Simulation summary

formula & symmetry & system & functional & remark & magnetic moment [μB per atom] & experiment \\
\hline
tetragonal Cr$_{3}$FeS$_{4}$ & I-42m & - & r2SCAN & doubtful: the cell isn't fully relaxed & 1.9 & - \\
monoclinic Ni$_{7}$Li$_{3}$ & C2/m & - & PBEsol & - & 0.3 & - \\
monoclinic Rb$_{2}$Co$_{2}$O$_{3}$F$_{2}$ & Cm & - & r2SCAN & - & 0.0 & - \\
trigonal HfMn$_{3}$Ga$_{8}$ & P3m1 & at a pressure of 3 GPa & TM & - & 0.9 & - \\
tetragonal Sr$_{2}$NiO$_{3}$F & P4/nmm & - & r2SCAN & - & 0.1 & - \\
tetragonal Co$_{3}$Pt & I4/mmm & - & mBEEF & - & 1.5 & - \\
monoclinic V$_{2}$Ti$_{2}$O$_{7}$ & C2/m & - & r2SCAN & - & 0.4 & - \\
full-Heusler FeCo$_{2}$Ga & - & - & mBEEF & - & 1.3 & saturation moment per atom 1.26 μB \\
monoclinic Co$_{2}$CuIn$_{4}$ & C2/m & fixed Co$_{2}$CuAl$_{4}$ cell & HSE06 & - & 0.3 & - \\
tetragonal Cr$_{5}$Ir & P4/mmm & - & PBEsol+SOC & doubtful & 0.4 & - \\
BaIrPbO6 & P312 & - & r2SCAN & - & 0.3 & - \\
hexagonal Mn$_{2}$Co$_{3}$Si & P6$_{3}$/mmc & - & SOGGA & - & 1.5 & - \\
tetragonal Co$_{3}$Pt$_{2}$Pd$_{2}$Ni & P-4m2 & - & PBEsol & - & 1.0 & - \\
hcp Co & P6$_{3}$/mmc & -1.6% [1-100] uniaxial strain & TM & - & 1.6 & unstrained Co (P63/mmc): saturation moment per atom 1.7 μB (0 K) \\
tetragonal TbTeF & P4/nmm & - & LDA & - & 2.0 & - \\
orthorhombic Co$_{5}$Ni & Cmmm & +0.8% [100] uniaxial strain & LDA & - & 1.4 & - \\
tetragonal CoFe$_{2}$Zn & P4mm & - & r2SCAN & - & 1.8 & - \\
rhombohedral TiRhCoGe & R3m & (0001) in-plane biaxial strain of -0.8% & PBEsol & - & 0.0 & - \\
orthorhombic Eu$_{4}$La$_{4}$Sb$_{3}$As & Amm2 & - & PBEsol & - & 2.4 & - \\
monoclinic CuCo$_{2}$CrO$_{4}$ & C2/m & - & PBEsol & - & 0.5 & - \\
tetragonal Sr$_{3}$Fe$_{2}$O$_{4}$I$_{2}$ & I4/mmm & - & PBEsol+SOC & - & 0.6 & - \\
EuHCl & P4/nmm & - & HSE06 & - & 2.3 & - \\
RuCo2GeSi2 & Amm2 & +2% uniaxial strain along [001] & PBEsol & - & 0.2 & - \\
VReFe4 & F-43m & - & r2SCAN & - & 1.7 & - \\
orthorhombic Cu$_{2}$Co$_{3}$PtAl$_{2}$ & Pmmm & fixed Ir$_{2}$Co$_{3}$PtAl$_{2}$ cell & HSE06 & - & 0.7 & - \\
orthorhombic Cd$_{3}$MnS$_{3}$Se & Amm2 & (001) in-plane biaxial strain of +2% & HSE06 & - & 0.6 & - \\
tetragonal Ru$_{2}$Ir$_{9}$Co & P4/mmm & - & MS1 & doubtful & 0.1 & - \\
tetragonal PuSe$_{2}$ & P4/nmm & (001) in-plane biaxial strain of +1.5% & PBEsol & - & 1.6 & - \\
trigonal Tm$_{2}$O$_{2}$S & P-3m1 & - & LDA (VWN) & - & 0.8 & - \\
trigonal Co$_{3}$Ti$_{2}$Si & P-3m1 & - & r2SCAN & - & 0.5 & - \\
PuSn3 & Pm-3m & - & PBEsol & not the ground state & 1.4 & - \\
orthorhombic VFeCoAu & Pmmm & - & WC & doubtful & 0.2 & - \\